GGA-PBEsol predicts that C1b NiMnSb has an atomic volume of 16.4 Å^3/atom. When it is measured, the volume is 17.23 Å³/atom (diffraction).